MoSe3Te3Zr2 (P3m1, #156) | r2SCAN+rVV10 | average volume per atom 26 Å³/atom
Bi2Pd (C2/m, #12) | r2SCAN+D3(BJ)-ATM | average volume per atom 25 Å³/atom [lab value: Bi2Pd (I4/mmm): volume = 24.46 Å³/atom (diffraction)]
MgZn3Se4 (Pmm2) | r2SCAN | average volume per atom 24 Å³/atom
Ag2BeS4Ti (I-42m, #121), -3% uniaxial strain parallel to [100] | PET-OMat-S (machine-learned potential) | average volume per atom 20 Å³/atom
Al3NiTa2 (P63/mmc, #194), at 5 GPa | EAM (force field) (remark: doubtful: it relaxed to a cell whose proportions differ from the given one's by over 8%) | average volume per atom 15 Å³/atom
Ga2NSb (Pmc21, #26), -1.2% uniaxial strain parallel to [100] | optPBE-vdW | average volume per atom 20 Å³/atom
Al2Ga4PSb5 (P3m1, #156) | LDA | average volume per atom 27 Å³/atom
B2 AlPt (Pm-3m) | PET-OMAD-S (machine-learned potential) | average volume per atom 14 Å³/atom